Calculated properties

Q: What does HISS give for silver gallium disulfide [Pna21]?
A: The theoretical band gap E_g is 2.91 eV.
As measured, AgGaS2 (Pna21) has a band gap of 2.7 eV (nanostructure, 295 K, optical absorption).

Task: estimate the HSE result for Hf5ZrRuS [P1] (remark: doubtful: it includes the strain energy of another functional's geometry).
Answer: enthalpy of formation -0.49 eV atom⁻¹

Task: estimate the HSE result for a neutral Co monovacancy (V_Co) in Co2Hf3Si4 [C2/m] (27-atom cell, from the pure elements) (remark: doubtful: it includes the strain energy of another functional's geometry).
Answer: formation energy E_f 0.95 eV

Q: What does HISS give for a Sn-on-Si substitution (Sn_Si) in hexagonal moly disilicide (16.7% Sn)?
A: The theoretical width of the largest electronic gap close to E_F is 0.495 eV and the theoretical gap between the highest occupied and lowest unoccupied levels is 0.495 eV.

Task: estimate the r²SCAN result for an O-on-N substitution (O_N) in Ca3ZnN [Pm-3m] (1 in 8) (remark: doubtful).
Answer: substitutional energy -3.78 eV

Task: estimate the HSE result for an As-on-O substitution (As_O) (next to 1 Ti) in Ruddlesden-Popper distrontium titanate (1 in 20).
Answer: theoretical gap between the highest occupied and lowest unoccupied levels 0.000 eV, total spin moment per cell 1 Bohr magnetons and largest local spin magnetic moment μ_spin 0.476 Bohr magnetons

Q: What does r2SCAN+rVV10 give for the Pb3SnS4 (0 1 0) surface [P21/m] (6.2 Å film)?
A: The surface energy is 0.59 J m-2.

Task: estimate the r²SCAN result for an Ag-on-Au substitution (Ag_Au) in Au2Cu3 [P4/m] (1 in 12).
Answer: unit cell dimension a 6.207 angstrom, lattice parameter c 3.621 angstrom, ⟨d_NN⟩ (dopant site, 12-fold coordination) 2.726 angstrom and ΔV/V (per-atom volumes) -0.088 %

Task: estimate the r²SCAN result for Zr3Nb2N5 [C2/m].
Answer: density of electronic states g(E) within roughly 0.2 eV on either side of the Fermi level 0.304 states/eV per atom

Q: What does GGA-PBEsol give for the Ba9In4 (1 0 1) surface [I4/m] (5.4 Å film)?
A: The density of electronic states g(E) within roughly 0.2 eV on either side of the Fermi level is 0.985 states/eV per atom.

Q: What does vdW-DF-cx give for the ordered Rb0.8K0.2I (1 1 0) surface [I4/mmm] (14.5 Å film)?
A: The ionization energy is 5.67 eV.

Q: What does mBEEF give for Hf4NbMoC6 [Amm2] (remark: doubtful: it includes the strain energy of another functional's geometry)?
A: The enthalpy of formation is -0.59 eV atom⁻¹.